Within r2SCAN+SOC, CaZn2GeSi (I-4m2) is found to have a density of states within about 0.2 eV of the Fermi level of 0.164 states/eV per atom.
Within GGA-PBEsol, tetragonal ZnK2GeO4 (I-4, tetragonal) is found to have a lowest optical phonon at the zone centre (negative if imaginary) of 95.78 cm⁻¹, a mean electronic relative permittivity of 3.199, a long-wavelength refractive index (mean over directions) of 1.789 and a birefringence (extraordinary less ordinary index) of -0.027.
Within r²SCAN, Ti2CSi MAX phase (+1% equibiaxial strain in (0001)) is found to have a lattice constant a of 3.078 Å, a lattice constant c of 12.71 Å, a density of 4.325 g/cm³, a mean distance to the nearest neighbour of 2.265 Å, a shortest distance from Si to its first shell of neighbours of 2.684 Å and a longest distance from Si to its first shell of neighbours of 2.684 Å. Measurements on unstrained Ti2CSi (P63/mmc) find a = 3.047, c = 12.804 Å (powder XRD).
Within HISS, Ni3In (P63/mmc) is found to have a calculated band gap of 0.00 eV. Experimentally, it has a band gap of 0 eV (a metal, no gap).
half-Heusler ScPtSb (F-43m) (-1% biaxial strain in the (110) plane) was studied in r²SCAN, where its volume equals 21.1 Å³ per atom.
PdAu2In (I-4m2) was studied in r²SCAN, where its density equals 14.62 g/cm³, its mean distance to the nearest neighbour equals 2.904 Å, its lattice constant a equals 4.143 Å, its lattice constant c equals 8.138 Å and its shortest distance from Au to another atom equals 2.904 Å.
orthorhombic ordered Rb0.6K0.4I (Immm, orthorhombic) was studied in r²SCAN, where its mean electronic relative permittivity equals 2.781 and its long-wavelength refractive index (mean over directions) equals 1.668.
rhombohedral CdB2TiO6 (R-3, rhombohedral) was studied in GGA-PBEsol, where its lowest optical phonon at the zone centre (negative if imaginary) equals 144.4 cm⁻¹, its mean electronic relative permittivity equals 4.749, its long-wavelength refractive index (mean over directions) equals 2.179 and its birefringence (extraordinary less ordinary index) equals -0.214.
Within LDA, Mg2PtRhCu4 (I4/mmm) is found to have a density of states within about 0.4 eV of the Fermi level of 0.342 states/eV per atom and a highest zone-centre vibration of the computed cell of 357.3 cm⁻¹.
monoclinic Cu4Ca2SeO3 (Cm, monoclinic) was studied in r²SCAN, where its formation energy equals -1.24 eV per atom.
cubic BAs (-2% uniaxial deformation along [001]) was studied in evGW0@r2SCAN, where its calculated band gap equals 1.63 eV. Measurements on unstrained BAs (zincblende, F-43m) find a band gap of 1.82 eV.
Within GGA-PBEsol, trigonal ordered Sn0.25Ge1.75C (P3m1, trigonal) (+0.5% uniaxial deformation along [11-20]) is found to have a density of states within about 0.4 eV of the Fermi level of 0.170 states/eV per atom, an energy relative to the unstrained cell of 0.218 meV/atom and a uniaxial stress, positive in tension of 0.865 GPa.
hexagonal intermetallic RuNi2Cu (P-6m2, hexagonal) (-1.5% uniaxial deformation along [1-100]) was studied in MACE-MPA-0 (machine-learned potential), where its volume equals 12.0 Å³ per atom.
Within r2SCAN+SOC, hexagonal intermetallic CaCu2Al3 (P6/mmm, hexagonal) is found to have a formation energy of -0.36 eV per atom.
SrCuIrGe2 (I-4m2) was studied in r²SCAN, where its resistivity from phonons at 300 K (in the basal plane) equals 24.83 μΩ cm, its resistivity from phonons at 300 K (along c) equals 28.71 μΩ cm, its electron-phonon coupling constant λ equals 0.513 and its electrons' mean free path at 300 K equals 5.544 nm.
Within PET-OMat-S (machine-learned potential), tetragonal Y2Ni3P4 (yttrium nickel phosphide) (P-4m2, tetragonal) is found to have a lowest optical phonon at the zone centre (negative if imaginary) of 114.3 cm⁻¹.
Within LDA, GaAl5N5Sb (R3) is found to have a volume of 12.5 Å³ per atom.
Within GGA-PBEsol, tetragonal intermetallic RhAlCu4 (P4/mmm, tetragonal) is found to have a bulk modulus of 173 GPa.
Within r²SCAN, orthorhombic intermetallic TiMoPt2Al4 (Pmmm, orthorhombic) is found to have a lattice constant a of 3.514 Å, a lattice constant b of 4.009 Å, a lattice constant c of 8.482 Å, a density of 8.921 g/cm³ and a mean distance to the nearest neighbour of 2.667 Å.
Within HSE, trigonal intermetallic Cu2Al3 (P-3m1, trigonal) is found to have a volume of 14.8 Å³ per atom.
Within r²SCAN, rhombohedral intermetallic CaNi2Cd (R-3m, rhombohedral) is found to have a density of states within about 0.2 eV of the Fermi level of 0.524 states/eV per atom and a mean Fermi velocity of 5.130 10⁵ m/s.
Within TM, Ir3In2Al (P4/mmm) is found to have a volume of 15.5 Å³ per atom.
InBiSb2Se2Te4 (Pm) was studied in r2SCAN+D3(BJ) (remark: doubtful: the gap is so narrow that the bands may be inverted), where its mean electron effective mass equals 0.23 electron masses.
Within r2SCAN+D3(BJ), InAl2Te3 (C2/m) is found to have a mean distance from In to its 4 nearest neighbours of 2.807 Å.